Crystal  Symmetry  System  Theory  Atomic volume [Å³ per atom]  observed
Sn3S2Te4  P3m1  uniaxially strained by +3% along [11-20]  rev-vdW-DF2  28.5  -
Co2Pt  Cmcm  -  DFT (LDA)  11.8  -
KAg2AsO4  I222  -  MACE-MPA-0 (machine-learned potential)  16.5  KAg2AsO4 (I-42m): volume = 15.42 Å³/atom (293 K, diffraction)
Ni2Mo  P6_3/mmc  -  SevenNet-0 (machine-learned potential)  12.1  -
ordered Mg0.5Zn0.25Hg0.25Te  Amm2  -  DFT-HSE06  32.9  -
Li2S  Pnma  -  DFT-PBEsol  14.0  Li2S (Fm-3m): volume = 15.62 Å³/atom (diffraction)
Fe3Co4Sn  P4/mmm  -  LAK  13.1  -
Cd3SSeTe  Imm2  -  DFT-PBEsol  23.0  -
CrMnNi6  P4/mmm  -  PET-OMat-S (machine-learned potential)  11.1  -
Mg9Te2SeC9  P-62m  -  SevenNet-l3i5 (machine-learned potential)  15.7  -
Zr2Nb5  I4/mmm  -  SevenNet-0 (machine-learned potential)  19.9  -
V2TeSe6  P-31m  -  r²SCAN+D3(BJ)  22.7  -